Computed values

* monoclinic Th2FeS5 (space group C2/c): r2SCAN elastic constant (C11) 141 GPa, elastic constant (C12) 62.5 GPa, elastic constant (C13) 67.0 GPa, elastic constant (C22) 104 GPa, elastic constant (C23) 82.3 GPa, elastic constant (C33) 139 GPa
* Y4SbPTe2 (space group P2/m): r2SCAN+rVV10 elastic constant (C44) 59.7 GPa, elastic constant (C55) 57.0 GPa, elastic constant (C66) 46.3 GPa, elastic constant (C15) -20.1 GPa, elastic constant (C25) 21.3 GPa, elastic constant (C35) -0.2 GPa
* Y8Sn5Ge (space group I-4): r2SCAN elastic constant (C16) -3.0 GPa
* TiNi4Pt (space group F-43m): r2SCAN elastic constant (C11) 359 GPa, elastic constant (C12) 160 GPa, elastic constant (C44) 116 GPa
* bcc wolfram: r2SCAN elastic constant (C11) 557 GPa, elastic constant (C12) 204 GPa, elastic constant (C44) 153 GPa [observed: C11 513 GPa (single crystal), C12 200 GPa (single crystal, 298 K), C44 160.6 GPa (single crystal, 300 K)]
* monoclinic Au6Pd2Y (space group C2/m): r2SCAN elastic constant (C44) 38.1 GPa, elastic constant (C55) 42.0 GPa, elastic constant (C66) 56.3 GPa, elastic constant (C15) 2.2 GPa, elastic constant (C25) -0.1 GPa, elastic constant (C35) 2.9 GPa
* cubic YRbCs2F6 (space group Fm-3m): r2SCAN elastic constant (C11) 72.2 GPa, elastic constant (C12) 12.0 GPa, elastic constant (C44) 5.6 GPa
* orthorhombic Co4Ti3Ge2Si2 (space group Immm): r2SCAN elastic constant (C11) 276 GPa, elastic constant (C12) 126 GPa, elastic constant (C13) 89.3 GPa, elastic constant (C22) 311 GPa, elastic constant (C23) 101 GPa, elastic constant (C33) 344 GPa